LaLuO₃ in P3m1, #156; DFT-LDA; computed smallest direct gap 4.307 eV; vs lab value: LaLuO3 (Pnma): optical gap = 5.6 eV (at an unstated temperature, on a single crystal)
Li₂InAlSSe₃ in P1, #1; HSE; computed smallest direct gap 3.382 eV; hole mass (harmonic mean over directions) 0.665 m_e
CdHg2ZnTe4 in I-4, -0.8% biaxial strain in the (001) plane; CAM-B3LYP; computed smallest direct gap 2.949 eV
Ba₂AlGaSn₂H₂ in P3m1, #156, uniaxially strained by +0.75% along [0001]; HSE; computed smallest direct gap 1.039 eV
RbLiCuAs in P2₁/m, #11, +2% (001) biaxial strain; GW (G₀W₀@HSE06); computed smallest direct gap 1.708 eV
H₃S₂ in P1, #1; r²SCAN+D3(BJ); computed smallest direct gap 4.050 eV
CuBS2 in I-42d; HSE; computed smallest direct gap 2.768 eV; vs lab value: optical gap = 3.61 eV (at an unstated temperature, by diffuse reflectance, on a powder)
SiO₂ in P2₁2₁2₁, #19; DFT-LDA; computed smallest direct gap 5.747 eV; vs lab value: SiO2 (P42/mnm): optical gap = 8.75 eV (single crystal, 290 K, optical absorption threshold)
ZrPtS₃Se in Pm, #6; SCAN+rVV10; computed smallest direct gap 1.178 eV
CdPbF₆ in R-3, #148; DSH; computed smallest direct gap 5.743 eV
CaZn₂O₃ in Immm, #71, external pressure of 5 GPa; HSE; computed smallest direct gap 3.770 eV
C₅H₄N₂O₃Se₂ in P-1, #2, external pressure of 2 GPa; GW (G₀W₀@r²SCAN); computed smallest direct gap 4.123 eV
SrCaLa4O8 in Amm2; M06-SX; computed smallest direct gap 4.447 eV
MgSc2SiS6 in R-3; HSE; computed smallest direct gap 2.405 eV; shear modulus (Hill average) 35.62 GPa; Young's modulus (Hill average) 91.54 GPa; elastic constant C11 117.5 GPa; elastic constant C12 45.18 GPa; elastic constant C13 44.77 GPa
Sr₃WS₆ in C2/m, #12; evGW@r²SCAN; computed smallest direct gap 1.544 eV; median energy of the optical transitions 3.130 eV
C₃₀H₃₂N₂O₂ in P-1, #2, external pressure of 2 GPa; HSE06+D3(BJ) (remark: doubtful: the cell isn't fully relaxed); computed smallest direct gap 1.522 eV
C₆H₈N₂O₂ in P2₁/c, #14, (001) biaxial strain, ε_∥ = +2.4%, ε_⊥ = 0; r²SCAN+D3(BJ); computed smallest direct gap 2.514 eV
In2Al4As5Sb in P3m1; HSE; computed smallest direct gap 1.147 eV
SrPbO₂ in P-3m1, #164; DSH; computed smallest direct gap 2.114 eV
InNbO4 in P2/c, +0.5% uniaxial strain along [010]; GW (G₀W₀@HSE06); computed smallest direct gap 5.345 eV; median energy of the optical transitions 9.359 eV
triclinic CaGe₂O₅, +1% (010) biaxial strain; GGA-PBEsol; computed smallest direct gap 2.574 eV
C₂₈H₂₀N₂O₂S₂ in P2₁/c, #14, external pressure of 0.5 GPa; SCC-DFTB+LJ (tight binding); computed smallest direct gap 1.387 eV
delafossite CuScO₂ in R-3m, #166; CAM-B3LYP; computed smallest direct gap 6.986 eV; vs lab value: optical gap = 3.88 eV (3-layer polytype, powder, UV-vis absorption spectra)
BaMgAsF in P4/nmm, #129; evGW0@PBEsol; computed smallest direct gap 2.554 eV